Computed values

NiAl (P4/nmm) / GGA-PBEsol / crystal density 5.782 g/cm³ / mean nearest-neighbour distance 2.404 Å / cell parameter a 3.079 Å / c-axis lattice parameter 5.191 Å / avg. NN distance at the Al site (12 neighbors) 2.662 Å; vs experimental value: NiAl (CsCl type (B2), Pm-3m): density 5.91 g/cm³ (theoretical density)
TiTa₂NbC₄ (#12) / GGA-PBEsol / mean density of states in a window of roughly ±0.2 eV centred on E_F 0.322 states/eV per atom
WTeO6 (P4/mbm) / GGA-PBE (remark: doubtful) / hole conductivity effective mass (directional harmonic mean) 1.729 m₀
La₂Ag₁₇ (#166) / PET-OMat-S (machine-learned potential) / lowest optical-branch frequency at the BZ center (negative for an imaginary mode) 32.02 cm⁻¹
ZrTi₂CrC₄ (#12), biaxial ε_∥ = -1%, (001) plane / GGA-PBEsol / calculated band-gap energy 0.00 eV
Sr₂FeCuO₆ (#225) / GGA-PBEsol / cell parameter a 7.613 Å / crystal density 5.881 g/cm³ / mean nearest-neighbour distance 2.033 Å / minimum first-shell coordination distance d_min of Sr 2.692 Å / maximum first-shell Sr–neighbour separation r_max 2.692 Å
tetragonal germanium dioxide, at 5 GPa / GGA-PBEsol / lowest optical-branch frequency at the BZ center (negative for an imaginary mode) 142.8 cm⁻¹ / orientationally averaged electronic relative permittivity ε_r,∞ 4.300 / zero-frequency electronic refractive index (directional average) 2.074; vs experimental value: GeO2 (P42/mnm) at ambient pressure: electronic permittivity 4.4 (along c); GeO2 (tetragonal, rutile, P42/mnm) at ambient pressure: refractive index 2.05
La₃FeAl₂O₉ (#123), [001] axis strained uniaxially by -1.5% / CHGNet 0.3.0 (machine-learned potential) / cell volume per atom 11.4 Å3/atom
fluorite-type scandium dihydride (#225), biaxial ε_∥ = +3%, (001) plane / r²SCAN / lowest optical-branch frequency at the BZ center (negative for an imaginary mode) 937.0 cm⁻¹
Ni₂AuCuSn₄ (#10) / SevenNet-l3i5 (machine-learned potential) / G_H 22.69 GPa / E_VRH 62.72 GPa
Ga2Cu (Fm-3m) / GGA-PBEsol / mean density of states in a window of roughly ±0.2 eV centred on E_F 0.307 states/eV per atom / ⟨v_F⟩ 12.45 10⁵ m/s
CdMnSe₂ (#8), biaxial ε_∥ = +1.6%, (010) plane / PBEsol0 / maximum atom-resolved spin moment 4.439 μ_B
LiGaO2 (P4/mmm), +1.6% uniaxial strain along [001] / LDA / lowest optical-branch frequency at the BZ center (negative for an imaginary mode) 171.9 cm⁻¹
Ba₂ZnTeO₆ (#225), biaxial ε_∥ = +1%, (001) plane / HSE06@PBE / calculated smallest valence-to-conduction band gap at the same k-point 2.304 eV
Pd4GeSi3 (Pm), -3% biaxial strain in the (010) plane, other dimensions held / GGA-PBE / mean density of states in a window of roughly ±0.2 eV centred on E_F 0.232 states/eV per atom / energy relative to the unstrained structure 29.55 meV per atom / average in-plane stress (tensile positive) -11.05 GPa
Zr₂Fe₂AsI (#160), at 10 GPa / GGA-PBEsol / cell volume per atom 16.4 Å3/atom